In experiments on bulk LaCuOS (P4/nmm), the band gap is 3.1 eV (298 K). When the (100) surface of LaCuOS (space group P4/nmm) (4.0 Å film) is calculated with PBE, the calculated smallest direct gap is 1.333 eV.
When ZnSiN2 (space group R3m) is calculated with HSEsol, the calculated widest gap near the Fermi level is 1.825 eV and the calculated gap between filled and empty levels is 1.825 eV.
We ran PBE on a (10-10) film of Nb2C (about 8 Å thick) and found that its density of states within about 0.2 eV of the Fermi level is 0.879 states/eV per atom.
We ran r2SCAN on the (010) surface of AgTlTe (space group Pnma) (9.9 Å film) (remark: doubtful: it includes the strain energy of another functional's geometry) and found that its surface energy is 0.28 J/m2.
When a (0001) film of CO2 (about 8 Å thick, with Se for the outermost O) is calculated with HSE06@PBE, the calculated band gap is 2.64 eV.
When monoclinic Al2TaNbO8 (space group Cm, No. 8) is calculated with r2SCAN (remark: doubtful), the hole mass (harmonic mean over directions) is 1.291 m_e.
We ran PBEsol on trigonal SnGe2 (space group P3m1, No. 156) and found that its energy of formation is 0.05 eV/atom.
We ran PBE+D3(BJ) on rhombohedral Ni3TeP3Cl3 (space group R3, No. 146) and found that its lattice constant a is 5.819 Å, its lattice constant c is 20.09 Å, its density is 4.254 g/cm³, its mean distance to the nearest neighbour is 2.255 Å and its mean spacing of the layers is 6.696 Å.
When a (010)-oriented surface of orthorhombic HfWO4 (space group Cmmm, No. 65) (slab thickness = 3.5 Å) is calculated with PBE, the work function is 4.64 eV.
When the (11-20) surface of MoGeC2 (space group P3m1) (4.8 Å film) is calculated with PBE (remark: doubtful: it includes the strain energy of another functional's geometry), the surface energy is 1.61 J/m2.
When the point defect Va_Eu[0] in cubic europium hexaboride (EuB6) (space group Pm-3m, No. 221) (28-atom host supercell) is calculated with revTPSS, the density of states within about 0.4 eV of the Fermi level is 0.678 states/eV per atom, the spin polarisation near the Fermi level is 86.67 %, the net spin moment of the cell is 19.54 μB and the largest spin moment on one atom is 6.254 μB.
We ran PBE on a (0001)-oriented surface of rhombohedral scandium oxide (Sc2O3) (space group R-3c, No. 167) (slab thickness = 7.2 Å) and found that its ionization energy is 8.26 eV.
We ran PBEsol on the point defect Va_Mg[0] (4-fold site) in rhombohedral magnesium gallate (MgGa2O4) (space group R3m, No. 160) (28-atom cell, chemical potentials of the pure elements) and found that its defect formation energy is 9.09 eV.
We ran PBE+D3(BJ) on CdHg3I2Br6 (space group Pmm2) and found that its mean distance from Br to its 2 nearest neighbours is 2.672 Å.
We ran rSCAN on the point defect Ge_Ga in orthorhombic In2GaAlSb4 (space group Pmm2, No. 25) (1-in-4 replacement) (remark: doubtful: it includes the strain energy of another functional's geometry) and found that its substitution energy is 1.18 eV.
We ran PET-OMAD-S (machine-learned potential) on the point defect Sc_Nb[0] in orthorhombic ScNbB2 (space group Pmc2_1, No. 26) (32-atom cell, chemical potentials of the pure elements) and found that its defect formation energy is 0.65 eV.
We ran r2SCAN on a (001)-oriented surface of tetragonal MnAu2 (space group I4/mmm, No. 139) (slab thickness = 17.4 Å) and found that its density of states within about 0.2 eV of the Fermi level is 0.337 states/eV per atom, its spin polarisation near the Fermi level is -24.96 % and its largest spin moment on one atom is 4.201 μB.
We ran revTPSS on hexagonal Pd3Ru (space group P6_3/mmc, No. 194) and found that its density of states within about 0.4 eV of the Fermi level is 1.316 states/eV per atom, its spin polarisation near the Fermi level is 0.32 % and its largest spin moment on one atom is 1.317 μB.
When a (10-10)-oriented surface of trigonal Na2LiF3 (space group P-3m1, No. 164) (slab thickness = 8.2 Å) is calculated with WC, the ionization energy is 6.41 eV.
Experiment gives Ta2Se (P4/nmm) a volume of 18.67 Å³/atom (diffraction). We ran PBE on tetragonal Ta2Se (space group P4/nmm, No. 129) and found that its volume is 20.3 Å³/atom.
When orthorhombic ZrW2N3 (space group Cmc2_1, No. 36) is calculated with PBEsol, the volume is 10.6 Å³/atom.
When vanadium on the Mo site in tetragonal WMoO6 (space group P4mm, No. 99) (1-in-4 replacement) is calculated with PBE (remark: doubtful), the net spin moment of the cell is 0.108 μB and the largest spin moment on one atom is 0.007 μB.
When O substituting for Cl in HfNCl (space group R-3m) (under +1.6% of biaxial strain in the (0001) plane (on the ordered crystal's own axes), 12.5% O) is calculated with PBE+D3(BJ), the net spin moment of the cell is 1 μB and the largest spin moment on one atom is 0.304 μB.
We ran PET-MAD-S 1.6 (machine-learned potential) on a (110)-oriented surface of tetragonal Hf4TiN5 (space group I4/mmm, No. 139) (slab thickness = 6.7 Å) and found that its surface energy is 1.43 J/m2.
When a (11-20)-oriented surface of trigonal GaAlP2 (space group P3m1, No. 156) (slab thickness = 7.8 Å) is calculated with PBE, the mean distance to the nearest neighbour is 2.340 Å, the distance between the film's outermost nuclei is 6.191 Å and the shortest distance between two atoms is 2.314 Å.
We ran PBE on the (001) surface of Nb (space group Im-3m) (16.5 Å film) and found that its mean distance to the nearest neighbour is 2.811 Å, its distance between the film's outermost nuclei is 14.49 Å and its shortest distance between two atoms is 2.749 Å.
We ran PBEsol on the point defect Va_Mg[0] in tetragonal KNaMg2As2 (space group P4mm, No. 99) (24-atom host supercell) (remark: doubtful) and found that its net spin moment of the cell is 0.224 μB and its largest spin moment on one atom is 0.029 μB.
When the (11-20) surface of TaNbC2 (space group P-6m2) (9.2 Å film) is calculated with r2SCAN (remark: doubtful: it includes the strain energy of another functional's geometry), the surface energy is 2.41 J/m2.
When tetragonal Cd3SeTe2 (space group I-4m2, No. 119) is calculated with SevenNet-0 (machine-learned potential), the volume is 34.2 Å³/atom.
When the point defect Va_Ge[0] (site 7 of 8) in trigonal Ge2Si (space group P3m1, No. 156) (supercell size: 36 atoms, chemical potential limit: Si-rich) is calculated with PET-OMat-S (machine-learned potential), the defect formation energy is 3.34 eV.
When the point defect Va_Zr[0] in cubic Ba2ZrTiO6 (space group Fm-3m, No. 225) (40-atom host supercell) is calculated with r2SCAN (remark: doubtful: the moment doesn't fit the electron count, so bands are partly filled on this k-mesh), the net spin moment of the cell is 3.333 μB and the largest spin moment on one atom is 0.404 μB.
We ran PBEsol+D3(BJ)+SOC on a sheet of BiSbSeTe2 (space group R3m) (3 layers) (remark: doubtful) and found that its work function is 4.94 eV.